| Formula | Space group | Case | lab value | Functional | Remark | Result |
|---|---|---|---|---|---|---|
| Au₆In₃Pb | No. 164 | - | - | r2SCAN | - | net spin moment 0.00 μ_B/atom |
| LiBeN | P4/nmm | - | - | r2SCAN | - | mean sound velocity (Debye average) 6.70 km/s; maximum sound velocity over all directions 12.05 km/s; speed of the slowest acoustic mode in its slowest direction 4.63 km/s; polycrystalline acoustic impedance 24.2 MRayl; minimum lattice thermal conductivity at 300 K (Cahill model) 1.91 W m-1 K-1 |
| CAN-SiGeO₄ with 12 bridging CH₂ groups | - | - | - | PBE perturbation theory for the electronic part and Born charges, with r2SCAN-D4 force constants | - | ε(0) 3.90 |
| Na₂PbF₆ | No. 162 | - | - | r2SCAN+rVV10 | - | volume 14.9 Å^3/atom |
| Cu3Au-type TiPt₃ | - | - | - | PBEsol | - | heat of formation -0.88 eV per atom |
| Ba₂Ca(O₂)₃ | No. 15 | - | - | r2SCAN+rVV10 | - | energy above the lowest-energy combination of other phases 33 meV atom⁻¹ |
| AgSe (111) | No. 225 | - | - | r2SCAN | - | work function 5.57 eV |
| Ge3S4F4 | P-4 | - | - | r2SCAN+rVV10 | - | ρ 3.28 g/cm3; energy above the lowest-energy combination of other phases 21 meV atom⁻¹; cohesive energy of the solid 3.92 eV per atom |
| RbNa₂Bi (111) | No. 225 | - | - | HSE06, with the vacuum from r2SCAN+rVV10 | - | E_vac − E_VBM (HSE06) 1.96 eV; EA (HSE06) 1.46 eV |
| 10^18.55 cm⁻³ Be-doped BAs from growth at 900 °C and anion share 1 | - | - | - | HSE (25% exact exchange, 33% in cubic BN) defect energies in mass action | in holes, at the solubility limit | log10 of the maximum achievable doping in cm⁻³ 18.97 |
| CuGaSiSe₄ | No. 82 | - | - | r2SCAN+rVV10 | - | net spin moment 0.00 μ_B/atom |
| BaMg2Si2 | I4/mmm | (103) surface | - | RPBE | - | dissociative adsorption barrier of gas-phase NH₃ (RPBE) 0.35 eV; RPBE energy barrier for NH₃ dissociation from the molecularly adsorbed state 0.97 eV; RPBE energy of the NH₃ dissociation transition state relative to the gas-phase molecule and clean surface 0.35 eV; RPBE molecular adsorption energy of NH₃ -0.62 eV; RPBE dissociative adsorption energy of NH₃ (adjacent fragments) -0.63 eV |
| LiSe | No. 225 | - | - | PBE | - | net spin moment 0.00 μ_B/atom |
| 4H-SiC, doped with 10^20.3 cm⁻³ Al and 10^19.5 cm⁻³ N, grown at 1800 °C with anion share 1 | - | - | - | VASP (PBEsol with hybrid band edges) | in holes, at the solubility limit | log10 of the maximum achievable doping in cm⁻³ 15.82 |
| F/Ge₂/H stack (2.5% compressive strain, 1.5e13 electrons/cm²) | - | - | - | r2SCAN | - | Stark shift ΔEg 16 meV |
| Fe₅AlSi₄ | No. 71 | - | - | r2SCAN | - | heat of formation -0.30 eV per atom |
| Li₂Ac₃Rh₇ (0001) | No. 166 | alternative termination | - | r2SCAN | - | work function 2.04 eV |
| NaVN₂ | No. 64 | - | - | r2SCAN | - | volume 14.5 Å^3/atom |
| ZrO2: monoclinic ZrO2 with 2 Al and 1 Cl added, and 2 Zr removed, in charge state −1, structure f5b8b3 | - | - | - | r2SCAN | - | E − E_initial -0.51 eV |
| PdSn₂ | No. 225 | - | PdSn2 (I41/acd): formation enthalpy = -150 kJ/mol (at 300 K, by direct drop calorimetry) | r2SCAN | - | heat of formation -0.34 eV per atom |
| LiScO₂ | No. 141 | - | - | NEVPT2 | - | E(⁴T_2) of Cr³⁺ 1.99 eV; Cr(III) ⁴T1(F) vertical excitation energy 3.02 eV |
| Sr₂AlAsO₆ | No. 225 | - | - | r2SCAN+rVV10 | - | net spin moment 0.00 μ_B/atom |
| TiAuAl | No. 194 | - | - | r2SCAN | - | net spin moment 0.00 μ_B/atom |
| cubic perovskite SrCrO₃ | - | - | - | r2SCAN+U | - | volume 11.1 Å^3/atom |